Simulation summary

V4Cd5O12 (C2/c) was studied in DFT-PBEsol, where its average volume per atom equals 12.2 Å³ per atom. VW3O8 (Immm) was studied in DFT (r2SCAN), where its average volume per atom equals 11.0 Å³ per atom. Within DFT-PBEsol, Ni2In-type Mn2Sn (P63/mmc) (spins ferromagnetic) is found to have an average volume per atom of 15.2 Å³ per atom. Experiment gives Mn2Sn (P63/mmc) a volume of 15.48 Å³/atom (diffraction). Sr4CaZn (P4/mmm) (-3.6% equibiaxial strain in (001)) was studied in DFT-PBEsol, where its average volume per atom equals 39.9 Å³ per atom. Ti5Si (R32) (7.5 GPa) was studied in PET-OMAD-S (machine-learned potential), where its average volume per atom equals 14.8 Å³ per atom. Within AM05, Li2SiO3 (Cmc21) (+3.6% uniaxial deformation along [010]) is found to have an average volume per atom of 10.2 Å³ per atom. In the lab, unstrained Li2SiO3 (Cmc21) shows a volume of 9.84 Å³/atom (diffraction). NbMo2CrN4 (P3m1) was studied in MACE-MPA-0 (machine-learned potential), where its average volume per atom equals 9.9 Å³ per atom. MgAu2SiS4 (I-42m) was studied in DFT (LDA), where its average volume per atom equals 20.5 Å³ per atom. InGa4P2As3 (Imm2) (-2% uniaxial strain along [010]) was studied in hybrid DFT (HSE06), where its average volume per atom equals 22.5 Å³ per atom. Y8C2BiAs3 (Amm2) was studied in r2SCAN+SOC, where its average volume per atom equals 24.1 Å³ per atom. Within DFT-PBEsol, ScZrP2 (R-3m) (+1.2% uniaxial deformation along [0001]) is found to have an average volume per atom of 18.0 Å³ per atom. Within MACE-MPA-0 (machine-learned potential), ordered AlP0.2As0.6Sb0.2 (C222) (C2 ordered phase, 40% dissimilar pairs) is found to have an average volume per atom of 23.8 Å³ per atom. beta-Li3PO4 (-3% uniaxial deformation along [100]) was studied in mBEEF (remark: doubtful: the cell isn't fully relaxed), where its average volume per atom equals 9.3 Å³ per atom. In the lab, unstrained Li3PO4 (Pmn21) shows a volume of 9.72 Å³/atom (diffraction). Ni2CoAl4 (P4/mmm) was studied in MACE-MPA-0 (machine-learned potential), where its average volume per atom equals 13.3 Å³ per atom. RbI (R3m) was studied in PET-MAD-S 1.6 (machine-learned potential), where its average volume per atom equals 50.7 Å³ per atom. Measurements on RbI (Fm-3m) find a volume of 49.21 Å³/atom (diffraction). Within DFT (r2SCAN), ordered In0.25Al0.75P0.5Sb0.5 (Cmm2) is found to have an average volume per atom of 25.9 Å³ per atom. Within DFT (r2SCAN), MgGeP2 (I-42d) is found to have an average volume per atom of 22.0 Å³ per atom. Within SevenNet-0 (machine-learned potential), ordered InAl0.5Ga0.5Se3 (P1) is found to have an average volume per atom of 28.4 Å³ per atom. Within rev-vdW-DF2, In5BiS9 (Cm) is found to have an average volume per atom of 23.3 Å³ per atom. Ga2Al5P7 (R3m) was studied in hybrid DFT (HSE06), where its average volume per atom equals 20.4 Å³ per atom. Within rigid-ion Morse (force field), akermanite Ca2MgSi2O7 is found to have an average volume per atom of 13.2 Å³ per atom. Experimentally, it has a volume of 12.81 Å³/atom (diffraction). Within DFT-PBEsol, Hf2FeIr3 (Cmmm) is found to have an average volume per atom of 15.4 Å³ per atom. WMnFeZn (F-43m) was studied in WC, where its average volume per atom equals 12.3 Å³ per atom. Within WC, AgCu4NiSn2 (Pm) is found to have an average volume per atom of 14.6 Å³ per atom. ordered Hf0.75Ti0.25O2 (R-3m) (16 GPa) was studied in MACE-MPA-0+D3(BJ) (machine-learned potential), where its average volume per atom equals 9.8 Å³ per atom. Within DFT (r2SCAN), Y3GaSe4S2 (P1) is found to have an average volume per atom of 25.1 Å³ per atom. CoNiAgCu (Pmm2) (+1% uniaxial deformation along [001]) was studied in DFT-PBEsol, where its average volume per atom equals 12.3 Å³ per atom. C10H6Br2AgI4N2 (P-1) (1 GPa) was studied in r2SCAN+D3(BJ), where its average volume per atom equals 17.0 Å³ per atom. Sr2RuRhO6 (R-3) was studied in DFT-PBEsol, where its average volume per atom equals 11.9 Å³ per atom. Within PET-OMAD-S (machine-learned potential), Pd2In3 (P-3m1) (-2% equibiaxial strain in (10-10)) is found to have an average volume per atom of 19.3 Å³ per atom. Within Stillinger-Weber (force field), ordered ZnSe0.25Te0.5S0.25 (Cm) (+1.6% uniaxial deformation along [001]) is found to have an average volume per atom of 25.1 Å³ per atom. Within r2SCAN+rVV10, Sc2STe2 (R-3m) (+0.8% equibiaxial strain in (0001)) is found to have an average volume per atom of 26.5 Å³ per atom.